Calculated properties

At the r²SCAN level, the (221) face of cubic PtAg3 (Pm-3m, no. 221) shows a surface energy γ of 1.23 J m-2. According to r2SCAN+rVV10, orthorhombic Nd5Tl2Te2 (Cmce, no. 64) has a theoretical density of 8.25 g/cm³, an energy above the convex hull of competing phases of 5 meV/atom and a density of states at the Fermi energy of 0.61 per eV per atom. At the r²SCAN level, the (221) face of cubic V2WOs (Fm-3m, no. 225) shows a surface energy γ of 3.61 J m-2. At the r2SCAN+rVV10 level, rhombohedral SbAsTeSe2 (R3m, no. 160) shows a ΔHf of -0.16 eV atom⁻¹. At the HSE level, Ba16Zr3Ti12MoO48 (Cm) shows a calculated electronic band gap of 1.58 eV. According to r²SCAN, antiperovskite Sr3SbN has a calculated electronic band gap of 0.57 eV. In experiments on it, the band gap is 1.15 eV (powder, diffuse reflectance). At the r²SCAN level, Ba3InO (Pm-3m) shows a calculated electronic band gap of 0.00 eV. At the r2SCAN+rVV10 level, monoclinic NbBr2 (C2/m, no. 12) shows an exfoliation energy normalised by in-plane area of 11.1 meV Å⁻².